| crystal | space group | case | theory | V/N [Å³/atom] | experimental value |
|---|---|---|---|---|---|
| CHfMoNb | P6̄m2 | - | SevenNet-0 (machine-learned potential) | 15.7 | - |
| rock salt OSr | - | biaxially strained by +1.5% in the (001) plane | LDA | 16.8 | unstrained OSr (Fm-3m): volume = 17.01 Å³/atom (diffraction) |
| Al₂GaNP₂ | I4̄m2 | - | PET-OMat-S+D3(BJ) (machine-learned potential) | 16.2 | - |
| P₂Rh₂Sr | I4/mmm | - | vdW-DF-cx | 18.1 | - |